Computed values

| Compound | Symmetry | Method | Result | observed |
|---|---|---|---|---|
| Cu1 Ru2 Zr3 | P4/mmm | r2SCAN meta-GGA | unscreened intraband plasma energy 4.03 eV; minimum principal-axis bare plasma energy ħω_p,min 2.97 eV; lowest plasmon excitation energy 12.53 eV; localized surface plasmon resonance quality factor −ε1/ε2 at 633 nm 0.04; opaque-surface solar absorptance α_sol 43 %; luminous transmittance T_lum for a 10 nm thin film 23 % | - |
| La2 Mg1 Pt4 Zn3 | P-4m2 | r2SCAN meta-GGA | unscreened intraband plasma energy 4.38 eV; minimum principal-axis bare plasma energy ħω_p,min 4.32 eV; lowest plasmon excitation energy 10.78 eV; localized surface plasmon resonance quality factor −ε1/ε2 at 633 nm 0.40; opaque-surface solar absorptance α_sol 38 %; luminous transmittance T_lum for a 10 nm thin film 34 % | - |
| Fe1 Mn1 Zn1 | I4mm | r2SCAN meta-GGA | unscreened intraband plasma energy 5.84 eV; minimum principal-axis bare plasma energy ħω_p,min 5.72 eV; lowest plasmon excitation energy 13.93 eV; localized surface plasmon resonance quality factor −ε1/ε2 at 633 nm 0.28; opaque-surface solar absorptance α_sol 36 %; luminous transmittance T_lum for a 10 nm thin film 29 % | - |
| Al2 Na1 Rb1 Si2 | P4mm | r2SCAN meta-GGA | unscreened intraband plasma energy 1.76 eV; minimum principal-axis bare plasma energy ħω_p,min 0.13 eV; lowest plasmon excitation energy 0.57 eV; width of the transparent region above the plasmon frequency 0.04 eV; opaque-surface solar absorptance α_sol 63 %; luminous transmittance T_lum for a 10 nm thin film 35 % | - |
| Pt2 Ru1 Sc4 | R-3m | r2SCAN meta-GGA | unscreened intraband plasma energy 4.15 eV; minimum principal-axis bare plasma energy ħω_p,min 4.05 eV; lowest plasmon excitation energy 12.26 eV; localized surface plasmon resonance quality factor −ε1/ε2 at 633 nm 0.25; opaque-surface solar absorptance α_sol 47 %; luminous transmittance T_lum for a 10 nm thin film 32 % | - |
| LaPdAl5 | P4/mmm | r2SCAN meta-GGA | unscreened intraband plasma energy 5.05 eV; minimum principal-axis bare plasma energy ħω_p,min 3.55 eV; lowest plasmon excitation energy 14.69 eV; opaque-surface solar absorptance α_sol 40 %; luminous transmittance T_lum for a 10 nm thin film 18 %; hyperbolic spectral bandwidth Δ(ħω) 0.00 eV | - |
| Ba1 Ge3 Ni5 | Cmcm | r2SCAN meta-GGA | unscreened intraband plasma energy 2.71 eV; minimum principal-axis bare plasma energy ħω_p,min 2.43 eV; lowest plasmon excitation energy 13.12 eV; localized surface plasmon resonance quality factor −ε1/ε2 at 633 nm 0.36; opaque-surface solar absorptance α_sol 41 %; luminous transmittance T_lum for a 10 nm thin film 30 % | - |
| HfSi2 | P6222 | r2SCAN meta-GGA | unscreened intraband plasma energy 5.35 eV; minimum principal-axis bare plasma energy ħω_p,min 4.78 eV; lowest plasmon excitation energy 19.21 eV; opaque-surface solar absorptance α_sol 43 %; luminous transmittance T_lum for a 10 nm thin film 19 %; hyperbolic spectral bandwidth Δ(ħω) 0.00 eV | HfSi2 (Cmcm): plasma energy = 1.5 eV (Drude parameters from optical data collated by Nava et al.) |
| Bi3 Ga1 Hf2 | P-4m2 | r2SCAN meta-GGA | unscreened intraband plasma energy 3.92 eV; minimum principal-axis bare plasma energy ħω_p,min 2.52 eV; lowest plasmon excitation energy 14.68 eV; opaque-surface solar absorptance α_sol 47 %; luminous transmittance T_lum for a 10 nm thin film 20 %; hyperbolic spectral bandwidth Δ(ħω) 0.00 eV | - |
| Co1 Ti2 V3 | R-3m | r2SCAN meta-GGA | unscreened intraband plasma energy 2.86 eV; minimum principal-axis bare plasma energy ħω_p,min 2.67 eV; lowest plasmon excitation energy 9.65 eV; localized surface plasmon resonance quality factor −ε1/ε2 at 633 nm 0.30; opaque-surface solar absorptance α_sol 36 %; luminous transmittance T_lum for a 10 nm thin film 18 % | - |
| Ag1 La2 Si3 | Fmmm | r2SCAN meta-GGA | unscreened intraband plasma energy 2.35 eV; minimum principal-axis bare plasma energy ħω_p,min 2.21 eV; lowest plasmon excitation energy 13.50 eV; opaque-surface solar absorptance α_sol 51 %; luminous transmittance T_lum for a 10 nm thin film 28 %; hyperbolic spectral bandwidth Δ(ħω) 0.00 eV | - |
| Cu2 La1 Pd4 | I4/mmm | r2SCAN meta-GGA | unscreened intraband plasma energy 3.90 eV; minimum principal-axis bare plasma energy ħω_p,min 3.72 eV; localized surface plasmon resonance quality factor −ε1/ε2 at 633 nm 0.02; opaque-surface solar absorptance α_sol 43 %; luminous transmittance T_lum for a 10 nm thin film 26 %; hyperbolic spectral bandwidth Δ(ħω) 0.00 eV | - |
| YAg2Sn | Pmmn | r2SCAN meta-GGA | unscreened intraband plasma energy 3.67 eV; minimum principal-axis bare plasma energy ħω_p,min 3.05 eV; lowest plasmon excitation energy 11.56 eV; localized surface plasmon resonance quality factor −ε1/ε2 at 633 nm 0.09; opaque-surface solar absorptance α_sol 44 %; luminous transmittance T_lum for a 10 nm thin film 28 % | - |
| Ba2 Ir1 Pt1 Zn6 | Fm-3m | r2SCAN meta-GGA | unscreened intraband plasma energy 3.71 eV; lowest plasmon excitation energy 10.65 eV; opaque-surface solar absorptance α_sol 62 %; luminous transmittance T_lum for a 10 nm thin film 41 %; mean ε2 over 800–2500 nm (interband only, no Drude term) 5.5 | - |
| CaY3Cu4 | R-3m | r2SCAN meta-GGA | unscreened intraband plasma energy 4.89 eV; minimum principal-axis bare plasma energy ħω_p,min 4.62 eV; lowest plasmon excitation energy 10.28 eV; localized surface plasmon resonance quality factor −ε1/ε2 at 633 nm 0.70; opaque-surface solar absorptance α_sol 37 %; luminous transmittance T_lum for a 10 nm thin film 54 % | - |
| Ca2Au3ZnSn4 | P-4m2 | r2SCAN meta-GGA | unscreened intraband plasma energy 4.48 eV; minimum principal-axis bare plasma energy ħω_p,min 3.10 eV; lowest plasmon excitation energy 12.49 eV; opaque-surface solar absorptance α_sol 41 %; luminous transmittance T_lum for a 10 nm thin film 21 %; hyperbolic spectral bandwidth Δ(ħω) 0.00 eV | - |
| Cu5 Ga2 Zn1 | I4/mmm | r2SCAN meta-GGA | unscreened intraband plasma energy 8.58 eV; minimum principal-axis bare plasma energy ħω_p,min 8.41 eV; lowest plasmon excitation energy 14.93 eV; localized surface plasmon resonance quality factor −ε1/ε2 at 633 nm 0.95; opaque-surface solar absorptance α_sol 23 %; luminous transmittance T_lum for a 10 nm thin film 27 % | - |
| As1 S4 Sc6 | Cmcm | r2SCAN meta-GGA | unscreened intraband plasma energy 2.37 eV; minimum principal-axis bare plasma energy ħω_p,min 2.13 eV; lowest plasmon excitation energy 18.93 eV; localized surface plasmon resonance quality factor −ε1/ε2 at 633 nm 0.59; opaque-surface solar absorptance α_sol 44 %; luminous transmittance T_lum for a 10 nm thin film 51 % | - |
| N4 O1 Ti5 | Immm | r2SCAN meta-GGA | unscreened intraband plasma energy 7.23 eV; minimum principal-axis bare plasma energy ħω_p,min 6.67 eV; lowest plasmon excitation energy 12.43 eV; localized surface plasmon resonance quality factor −ε1/ε2 at 633 nm 2.7; opaque-surface solar absorptance α_sol 20 %; luminous transmittance T_lum for a 10 nm thin film 57 % | - |
| Ca1 In2 Mg3 | C2/m | r2SCAN meta-GGA | unscreened intraband plasma energy 3.85 eV; minimum principal-axis bare plasma energy ħω_p,min 3.53 eV; lowest plasmon excitation energy 11.11 eV; localized surface plasmon resonance quality factor −ε1/ε2 at 633 nm 0.48; opaque-surface solar absorptance α_sol 31 %; luminous transmittance T_lum for a 10 nm thin film 16 % | - |
| Pt1 Rh2 Ru1 | I-4m2 | r2SCAN meta-GGA | unscreened intraband plasma energy 7.75 eV; minimum principal-axis bare plasma energy ħω_p,min 7.03 eV; lowest plasmon excitation energy 8.88 eV; localized surface plasmon resonance quality factor −ε1/ε2 at 633 nm 0.87; opaque-surface solar absorptance α_sol 18 %; luminous transmittance T_lum for a 10 nm thin film 9 % | - |
| CaY2Mg | P4mm | r2SCAN meta-GGA | unscreened intraband plasma energy 2.40 eV; minimum principal-axis bare plasma energy ħω_p,min 2.09 eV; lowest plasmon excitation energy 10.70 eV; localized surface plasmon resonance quality factor −ε1/ε2 at 633 nm 0.24; opaque-surface solar absorptance α_sol 41 %; luminous transmittance T_lum for a 10 nm thin film 32 % | - |
| C1 Ga1 Ta2 | R3m | r2SCAN meta-GGA | unscreened intraband plasma energy 5.09 eV; minimum principal-axis bare plasma energy ħω_p,min 2.48 eV; lowest plasmon excitation energy 21.10 eV; opaque-surface solar absorptance α_sol 46 %; luminous transmittance T_lum for a 10 nm thin film 25 %; hyperbolic spectral bandwidth Δ(ħω) 0.04 eV | - |
| Hf2ZnC | R3m | r2SCAN meta-GGA | unscreened intraband plasma energy 3.98 eV; minimum principal-axis bare plasma energy ħω_p,min 2.54 eV; lowest plasmon excitation energy 17.06 eV; localized surface plasmon resonance quality factor −ε1/ε2 at 633 nm 0.30; opaque-surface solar absorptance α_sol 46 %; luminous transmittance T_lum for a 10 nm thin film 42 % | - |
| La2 Lu1 Se3 | P-3m1 | r²SCAN+rVV10 | unscreened intraband plasma energy 5.07 eV; minimum principal-axis bare plasma energy ħω_p,min 4.91 eV; lowest plasmon excitation energy 11.99 eV; localized surface plasmon resonance quality factor −ε1/ε2 at 633 nm 0.91; opaque-surface solar absorptance α_sol 39 %; luminous transmittance T_lum for a 10 nm thin film 69 % | - |
| V2MoCo | P4/mmm | r2SCAN meta-GGA | unscreened intraband plasma energy 4.68 eV; minimum principal-axis bare plasma energy ħω_p,min 4.50 eV; lowest plasmon excitation energy 15.34 eV; localized surface plasmon resonance quality factor −ε1/ε2 at 633 nm 0.08; opaque-surface solar absorptance α_sol 35 %; luminous transmittance T_lum for a 10 nm thin film 12 % | - |
| Ca1 Ga3 La1 | Cmcm | r2SCAN meta-GGA | unscreened intraband plasma energy 2.92 eV; minimum principal-axis bare plasma energy ħω_p,min 1.46 eV; lowest plasmon excitation energy 12.69 eV; opaque-surface solar absorptance α_sol 50 %; luminous transmittance T_lum for a 10 nm thin film 26 %; hyperbolic spectral bandwidth Δ(ħω) 0.00 eV | - |
| Ge3 Sc8 Si1 Te4 | R-3m | r2SCAN meta-GGA | unscreened intraband plasma energy 2.18 eV; minimum principal-axis bare plasma energy ħω_p,min 2.09 eV; lowest plasmon excitation energy 16.31 eV; opaque-surface solar absorptance α_sol 56 %; luminous transmittance T_lum for a 10 nm thin film 35 %; hyperbolic spectral bandwidth Δ(ħω) 0.00 eV | - |
| Rh2TaAl | I4/mmm | r2SCAN meta-GGA | unscreened intraband plasma energy 3.54 eV; minimum principal-axis bare plasma energy ħω_p,min 2.80 eV; lowest plasmon excitation energy 18.26 eV; opaque-surface solar absorptance α_sol 48 %; luminous transmittance T_lum for a 10 nm thin film 19 %; hyperbolic spectral bandwidth Δ(ħω) 0.00 eV | - |
| LaYAlGe | Amm2 | r2SCAN meta-GGA | unscreened intraband plasma energy 2.79 eV; minimum principal-axis bare plasma energy ħω_p,min 2.03 eV; lowest plasmon excitation energy 13.02 eV; opaque-surface solar absorptance α_sol 53 %; luminous transmittance T_lum for a 10 nm thin film 29 %; hyperbolic spectral bandwidth Δ(ħω) 0.00 eV | - |
| Mo1 Zr5 | P4/mmm | r2SCAN meta-GGA | unscreened intraband plasma energy 4.92 eV; minimum principal-axis bare plasma energy ħω_p,min 3.44 eV; lowest plasmon excitation energy 16.33 eV; localized surface plasmon resonance quality factor −ε1/ε2 at 633 nm 0.24; opaque-surface solar absorptance α_sol 36 %; luminous transmittance T_lum for a 10 nm thin film 29 % | - |
| Y2TiRh4As3 | P-4m2 | r2SCAN meta-GGA | unscreened intraband plasma energy 2.10 eV; lowest plasmon excitation energy 17.20 eV; opaque-surface solar absorptance α_sol 51 %; luminous transmittance T_lum for a 10 nm thin film 24 %; hyperbolic spectral bandwidth Δ(ħω) 0.00 eV; mean ε2 over 800–2500 nm (interband only, no Drude term) 25 | - |